DFT results

When F6 In1 Ti1 Tl1 [Cm, #8] is calculated with DFT (r2SCAN), the lattice constant a is 9.669 angstrom, the cell parameter along the b axis is 6.195 angstrom, the unit-cell parameter c is 4.932 angstrom, the crystallographic density D$_x$ is 5.412 g/cm³, the ⟨d$_{NN}$⟩ is 2.048 angstrom and the lattice angle β of the conventional cell is 92.30 deg. We ran DFT (r2SCAN) on Cu substituting for Ga in zinc-blende GaSb [F-43m] (1 in 16) and found that its lattice constant a is 6.104 angstrom, its mean distance between the dopant and its 4 nearest neighbours is 2.518 angstrom and its ΔV$_{atom}$/V$_{atom}$ is -1.253 %. When La on a lattice site in bcc indium metal (1/32 substitution) is calculated with DFT (r2SCAN), the lattice constant a is 3.761 angstrom, the mean distance between the dopant and its 8 nearest neighbours is 3.418 angstrom and the ΔV$_{atom}$/V$_{atom}$ is -0.414 %. We ran DFT (r2SCAN) on Ga4TiO8 [P-1] and found that its lattice constant a is 3.032 angstrom, its cell parameter along the b axis is 6.316 angstrom and its unit-cell parameter c is 8.043 angstrom. When Ge4 Ni1 Pd3 [Pm, #6] is calculated with DFT (r2SCAN), the lattice constant a is 5.689 angstrom, the cell parameter along the b axis is 3.523 angstrom and the unit-cell parameter c is 6.166 angstrom. We ran DFT (r2SCAN) on a Ga atom occupying a Sn lattice site (site 2 of 2) in a sheet of Hf1 Pt1 Se8 Sn2 (1/6 substitution) and found that its lattice constant a is 3.734 angstrom, its cell parameter along the b axis is 13.01 angstrom, its distance between the outermost atomic planes is 3.535 angstrom, its mean distance between the dopant and its 6 nearest neighbours is 2.688 angstrom and its relative change in area per atom is -0.554 %. When β-gallium sesquiselenide [Cc, #9] is calculated with hybrid DFT (HSE06), the lattice constant a is 6.745 angstrom, the cell parameter along the b axis is 11.87 angstrom and the unit-cell parameter c is 6.705 angstrom. Experiment gives it a = 6.66 Å (diffraction structure determination, on the paper's own axes). When an Al atom occupying a Zn lattice site in La2 Rh3 Zn1 [R-3m, #166] (1/4 substitution) is calculated with DFT (r2SCAN), the lattice constant a is 5.754 angstrom, the unit-cell parameter c is 11.92 angstrom, the mean distance between the dopant and its 6 nearest neighbours is 2.564 angstrom and the ΔV$_{atom}$/V$_{atom}$ is 0.399 %.